DFT results

formula; symmetry; method; remark; result; expt.
Cu₂BeO₃; P-4m2; r2SCAN+U; -; calculated lowest direct bandgap 0.86 eV; -
V₆SbP; P4₂22; PBEsol+DMFT at 600 K with a fixed double counting, paramagnetic; -; "calculated paramagnetic-phase band gap from dynamical mean-field theory 0.0 eV; m*/m_DFT from DMFT 1.30; DMFT Sommerfeld coefficient C_el/T per formula unit 22.2 mJ/(mol K²); largest single-axis instantaneous local moment from dynamical mean-field theory 1.95 μ_B; maximum single-axis long-lived local moment of the paramagnetic phase from DMFT 0.30 μ_B"; -
Au₂MnIn; Fm-3m; DFT (PBEsol); the magnetic order is undecided; "max. atomic moment 3.85 μ_B; saturation magnetic polarisation J_s 0.66 T; spin polarization ratio at the Fermi energy (absolute value) 30 %; min(E_non-FM) − E_FM 1 meV per magnetic atom"; -
Li2MoTe3; C2/m; r2SCAN meta-GGA; -; "crystallographic density D_x 5.66 g/cm3; E_hull (compound itself excluded from the hull) 196 meV per atom; atomisation energy per atom 3.15 eV/atom; electronic DOS g(E_F) 0.39 per eV per atom"; -
TiCo₅Bi; P-3; the learned potential PET-OMATPES, at its own relaxed structure and not DFT's; -; "volume after relaxation with a machine learning potential 14.44 Å³ per atom; E_f (MLIP energies, MLIP-relaxed geometries) -0.059 eV/atom; ML-potential decomposition energy (negative if stable, all structures relaxed with the same potential) 62 meV per atom"; -
Ca₂Y₃Co₅C₅; P4₂; r2SCAN meta-GGA; -; net spin moment 0.00 Bohr magnetons per atom; -
Na2Mg(SO3)2·2H2O; P-1; r2SCAN+rVV10; -; bulk modulus B 34 GPa; -
CuS₂ (copper disulfide); C2/m; r2SCAN+rVV10, harmonic; -; "lowest Γ-point optical phonon frequency (r2SCAN, negative if imaginary) 72 cm^-1; r2SCAN maximum zone-center phonon frequency without the nonanalytic correction 533 cm^-1; lowest r2SCAN phonon frequency at zone-boundary points q = G/2 (negative if imaginary) 46 cm^-1; frequency of the most unstable phonon mode from r2SCAN (negative, or 0 if all modes are stable) 0 cm^-1; r²SCAN maximum phonon frequency ω_max 533 cm^-1; first moment of the normalized r2SCAN phonon density of states 208 cm^-1"; CuS2 (Pa-3): highest zone-centre phonon = 512 cm⁻¹ (powder, Raman scattering in a diamond anvil cell)